Simulation summary

* TiNi₂ (Fd3̄m), [001] axis strained uniaxially by +1.6%: DFT (PBEsol) density of states within about 0.2 eV of the Fermi energy 1.330 states/eV per atom, total energy per atom referenced to zero strain 2.038 meV per atom, uniaxial tensile stress (negative in compression) 3.355 GPa
* IrPtCu (P4/nmm): optB88-vdW density of states within about 0.2 eV of the Fermi energy 0.687 states/eV per atom
* RuPdNi2Si2 (P4mm): r2SCAN meta-GGA mass density 8.620 g/cm³, average nearest-neighbor distance ⟨dNN⟩ 2.329 Å, lattice parameter along the a axis 3.471 Å, unit-cell parameter c 6.093 Å, average distance from the Ru site to its 13 nearest neighbors 2.748 Å
* Pt7Zn (Fm-3m): r2SCAN meta-GGA mass density 19.76 g/cm³, average nearest-neighbor distance ⟨dNN⟩ 2.770 Å, lattice parameter along the a axis 7.835 Å, average distance from the Zn site to its 12 nearest neighbors 2.770 Å
* β-WSi₂, [11̄00] axis strained uniaxially by +0.5%: sX-LDA calculated Eg 0.24 eV [experiment: WSi2 (hexagonal, P6222): band gap = 0.4 eV (film, resistivity vs temperature)]
* Al2Se5 (C2/m): r²SCAN+D3(BJ) lattice parameter along the a axis 12.76 Å, unit cell dimension b 3.774 Å, unit-cell parameter c 9.012 Å, mass density 4.274 g/cm³, average nearest-neighbor distance ⟨dNN⟩ 2.411 Å, β (conventional cell) 126.5 degrees
* BaAg₂SnS₂Se₂ (C2), biaxial ε∥ = -2%, (001) plane: r2SCAN meta-GGA cell volume per atom 26.4 Å^3/atom
* K2HgSe (Fm-3m): r²SCANh calculated Eg 2.63 eV
* beta-HfNBr (R-3m): r²SCAN+D3(BJ) calculated smallest valence-to-conduction band gap at the same k-point 2.758 eV
* SnGeO4 (I-4m2), +2% biaxial strain in the (001) plane: HSE06 hybrid DFT calculated smallest valence-to-conduction band gap at the same k-point 3.670 eV
* Ru3Pt2Ni (P4/mmm), +1.5% biaxial strain in the (100) plane: HSE06 hybrid DFT cell volume per atom 13.6 Å^3/atom
* rock-salt GaN (Fm-3m): HSE06 hybrid DFT calculated Eg 1.87 eV [experiment: GaN (P63mc): band gap = 3.39 eV (bulk)]
* Hf₂VC (P6₃/mmc): SCAN+rVV10 (remark: doubtful: it includes the strain energy of another functional's geometry) formation energy per atom -0.34 eV per atom
* KAlSbH (R3m): WC formation energy per atom -0.38 eV per atom
* SrS₂ (I4/mcm), pressurized to 4.5 GPa: HSE06 hybrid DFT calculated Eg 2.34 eV [experiment: SrS2 (C2/c): band gap = 2.47 eV (nanostructure, diffuse reflectance)]
* LiRh₂NiC (P4/mmm): DFT-LDA wavenumber of the lowest-lying optical phonon at the Brillouin zone centre (negative if imaginary) -46.50 cm^-1
* BaPt₂Zn₄ (I4/mmm): HSE03 (remark: without LO-TO splitting) maximum zone-center phonon frequency (no LO-TO splitting) 206 cm^-1
* CaCdH₂O₂F₂ (Pm): r2SCAN meta-GGA mass density 3.945 g/cm³, average nearest-neighbor distance ⟨dNN⟩ 1.505 Å, lattice parameter along the a axis 4.869 Å, unit cell dimension b 3.500 Å, unit-cell parameter c 5.545 Å, β (conventional cell) 90.33 degrees
* NbTa2W3 (Cmm2): r²SCAN+SOC density of states within about 0.2 eV of the Fermi energy 0.745 states/eV per atom
* TiAg2 (P6/mmm): r2SCAN meta-GGA density of states within about 0.2 eV of the Fermi energy 0.795 states/eV per atom, mean Fermi velocity ⟨vF⟩ 4.075 10⁵ m/s, isotropic shear modulus μ (Hill approximation) 39.43 GPa, Young's modulus (Voigt–Reuss–Hill average) 106.8 GPa, C11 199.8 GPa, C12 108.1 GPa
* V2Mn (I4/mmm), -1% biaxial strain in the (110) plane: HSE06 hybrid DFT calculated Eg 0.00 eV
* ZrTe₂ (R3̄m), [112̄0] axis strained uniaxially by -1.2%: HSE06+D3(BJ) calculated Eg 0.00 eV
* Sc₆Al₂CN (Fm3̄m), [111] axis strained uniaxially by -2.4%: DFT (PBEsol) density of states within about 0.2 eV of the Fermi energy 0.326 states/eV per atom, total energy per atom referenced to zero strain 6.636 meV per atom, uniaxial tensile stress (negative in compression) -5.171 GPa
* CsKH₂S₂ (Pm), biaxial ε∥ = +1%, (100) plane: r²SCAN+SOC calculated smallest valence-to-conduction band gap at the same k-point 3.467 eV
* Cs₃RbN₆I₂ (P4): r2SCAN meta-GGA (remark: doubtful) electron effective mass 0.70 m_e
* MgCd₃TeS₃ (Cm): DFT (PBEsol) bulk modulus B 54 GPa
* SrPdCd (P6̄m2): r2SCAN meta-GGA mass density 6.412 g/cm³, average nearest-neighbor distance ⟨dNN⟩ 2.940 Å, lattice parameter along the a axis 4.680 Å, unit-cell parameter c 4.184 Å, average distance from the Cd site to its 3 nearest neighbors 2.702 Å
* ZrIrCoAl (F4̄3m): PET-OMat-S (machine-learned potential) cell volume per atom 15.2 Å^3/atom
* Ge₅C₃ (I4̄2m): PET-OMat-S+D3(BJ) (machine-learned potential) cell volume per atom 14.2 Å^3/atom
* TaVIr₂O₈ (Immm), biaxial ε∥ = -0.5%, (001) plane: r2SCAN meta-GGA longest Ir–neighbour distance in the first coordination sphere 2.001 Å, perpendicular strain ε⊥ along the (001) normal 0.194 %
* BeCd2ZnTe4 (R3m): HISS calculated smallest valence-to-conduction band gap at the same k-point 2.257 eV
* InBiSbTe (P1̄): DFT (PBEsol) average distance d_avg from Bi to the 6 nearest atoms 3.176 Å